First-principles data

| Formula | Symmetry | System | lab value | Theory | Remark | Result |
|---|---|---|---|---|---|---|
| Mg2Pt | I4/mcm | - | formation enthalpy -195.6 kJ/mol (powder, 298 K, solution calorimetry in tin) | HSE | doubtful: it includes the strain energy of another functional's geometry | heat of formation -0.80 eV per atom |
| Ca2PtInN | P4/mmm | - | - | r²SCAN | - | heat of formation -0.61 eV per atom |
| InGa3As2N2 | Pm | - | - | r2SCAN+D4 | - | atomic volume 17.3 Å³/atom |
| InGa5Se6 | Cm | - | - | DFT-LDA | - | heat of formation -0.54 eV per atom |
| Ti4Ga3 | P6/mmm | - | - | SevenNet-0 (machine-learned potential) | - | Hill shear modulus 44.66 GPa; Young's modulus (Voigt–Reuss–Hill average) 119.1 GPa; single-crystal elastic constant C11 184.6 GPa; single-crystal elastic constant C12 96.27 GPa; single-crystal elastic constant C13 84.99 GPa; single-crystal elastic constant C33 171.1 GPa |
| InAl2As3 | Pmn21 | - | - | MGGAC | - | hole eff. mass (directional harmonic avg.) 0.412 m_0 |
| TaNi2Si2 | I4/mmm | - | - | r²SCAN | - | volumetric mass density 9.302 g/cc; mean nearest-neighbor separation 2.338 angstrom; lattice parameter a 3.576 angstrom; lattice parameter c 9.895 angstrom; Ta-site bond length averaged over the 16 nearest neighbours 2.914 angstrom |
| VZrTa2Ge2 | I4mm | - | - | r2SCAN+SOC | - | heat of formation -0.40 eV per atom |
| Na3AlAsP | C2/m | - | - | GGA-PBEsol | - | atomic volume 23.1 Å³/atom |
| LiTcF6 | Fm-3m | - | - | SevenNet-0 (machine-learned potential) | - | lowest ω_opt(Γ) (< 0 if imaginary) -59.87 cm-1 |
| YNiB2 | Amm2 | - | - | r²SCAN | - | aggregate shear-wave velocity VS 3.485 km s⁻¹; θD from the mean sound velocity 485.1 K |
| 4H-SnS2 | - | -1% biaxial strain in the (0001) plane | unstrained SnS2 (CdI2 type, P-3m1): smallest direct gap 2.88 eV (single crystal, forbidden direct transitions, optical absorption) | DD-r2SCANH | - | computed minimum direct band gap 2.642 eV |